{"formula": "zinc-blende GaP", "sg": "F-43m", "case": "+2.4% biaxial strain in the (001) plane", "xc": "GGA-PBE", "remark": "without LO-TO splitting", "highest phonon wavenumber at q = 0 (without LO–TO splitting) [cm⁻¹]": 332, "observed": "unstrained GaP (zinc blende, F-43m): highest zone-centre phonon 367.3 cm⁻¹ (300 K, Raman scattering)"}
{"formula": "TaNb5Mo6Al4", "sg": "#5", "xc": "r²SCAN", "average volume per atom [Å^3/atom]": 16}